Computed values

Zr3ZnIn2 in P4/mmm, tetragonal; HISS; computed bandgap energy 0.00 eV
KH2N in P2_12_12, orthorhombic, neutral vacancy on the N sublattice, 32 atoms per supercell; PBEsol (remark: doubtful: the cell isn't fully relaxed); net magnetic moment of the simulation cell (spin only) 0.593 μB; maximum local spin moment 0.013 μB
Fe3Co4NiB4 in Amm2, orthorhombic, Cu incorporated on the Co sublattice (next to 4 B, 2 Co and 9 Fe), 1/12 substitution; LDA; average DOS within approximately ±0.4 eV of the Fermi level 1.038 states/eV per atom; spin polarization ratio near the Fermi energy -28.65 %; net magnetic moment of the simulation cell (spin only) 23.49 μB; maximum local spin moment 1.795 μB
Mg2Pt4AlSi3 in P-4m2, tetragonal, neutral vacancy on the Al sublattice, 40-atom supercell, referenced to the pure elements; PET-OMat-S (machine-learned potential); formation energy 1.36 eV
PdZrAs2 in P4/nmm, tetragonal, (100) facet, 7.7 Å thick layer; r²SCAN+D3(BJ); average DOS within approximately ±0.2 eV of the Fermi level 0.585 states/eV per atom
paratellurite (TeO2), vanadium incorporated on the Te sublattice, 1/8 substitution; r²SCAN+SOC; net magnetic moment of the simulation cell (spin only) 0.998 μB; maximum local spin moment 0.905 μB; maximum on-site orbital magnetic moment (absolute value) 0.003 μB
SrMg2Ag4 in I4/mmm, tetragonal, (100) facet, 3.6 Å thick layer; BLYP; work function 3.98 eV
PdS in P6_3/mmc, hexagonal, (11-20) facet, 5.4 Å thick layer; PET-OMAD-S (machine-learned potential); γ_surf 0.57 J m-2
Sc2ZrZn in P4/mmm, tetragonal, neutral Sc-on-Zr antisite, 32-atom supercell, referenced to the pure elements; rev-vdW-DF2 (remark: doubtful: it includes the strain energy of another functional's geometry); formation energy 0.11 eV
K2CuCoH6 in P-3m1, trigonal; HSE06; enthalpy of formation -0.24 eV per atom
MgMnZn6 in Amm2, orthorhombic; r²SCAN; average DOS within approximately ±0.2 eV of the Fermi level 0.299 states/eV per atom; spin polarization ratio near the Fermi energy -23.55 %; maximum local spin moment 3.503 μB
ZrRh3Ge2 in P6_3/mmc, hexagonal, (10-10) facet, 3.7 Å thick layer; PBEsol; average DOS within approximately ±0.2 eV of the Fermi level 0.714 states/eV per atom
CaScZnGa, (110) film, approximately 7 Å thick, with La on the outermost Ca sites; MS-PBEl; work function 3.18 eV
Sr3Al2SnGe in Imm2, orthorhombic, (100) facet, 10.8 Å thick layer; r²SCAN+D3(BJ)-ATM; work function 3.51 eV
V8Ru in I4/mmm, tetragonal, (101) facet, 11.2 Å thick layer; r²SCAN; mean distance to the closest neighbouring atom 2.476 angstrom; separation of the film's two opposite outermost atomic planes 9.959 angstrom; minimum distance between any two atoms 2.384 angstrom
In2Ga2S3Se in Cm, monoclinic, sheet, 2-layer slab; r²SCAN+D3(BJ) (remark: doubtful); E_vac − E_CBM 4.29 eV
Cs2CuMnCl6 in I4/mmm; r²SCAN; maximum local spin moment 4.223 μB
Li2TlAsSe3S in Cm; SevenNet-0 (machine-learned potential) (remark: doubtful: it relaxed to a cell whose proportions differ from the given one's by over 8%); incompressibility 18 GPa
CsCdVCl6 in P312, neutral H interstitial, 27-atom cell; B3PW91; computed energy gap between occupied and unoccupied states 0.727 eV; net magnetic moment of the simulation cell (spin only) 7 μB; maximum local spin moment 2.620 μB
Ag2ZnSiO4 in Pc; SevenNet-0 (machine-learned potential); atomic volume 13.6 Å³ per atom; vs measured: volume 12.98 Å³/atom (diffraction)
famatinite-type Cu3AsSe4, S incorporated on the Se sublattice, 1/16 substitution; r²SCAN; lattice parameter a 5.545 angstrom; cell parameter along the c axis 11.03 angstrom; average distance from the impurity site to the 4 nearest atoms 2.279 angstrom; relative change in mean atomic volume -0.992 %
Cu5AuAg2In6Sn2 in Fmm2, orthorhombic; PET-MAD-S 1.6 (machine-learned potential); atomic volume 19.0 Å³ per atom
YInO3 in P6_3cm, hexagonal; HSE06 (remark: doubtful: it includes the strain energy of another functional's geometry); enthalpy of formation -2.74 eV per atom
YbF3, (010) film, about 10 Å thick, with Br for the outermost F; PBEsol (remark: doubtful); computed bandgap energy 0.00 eV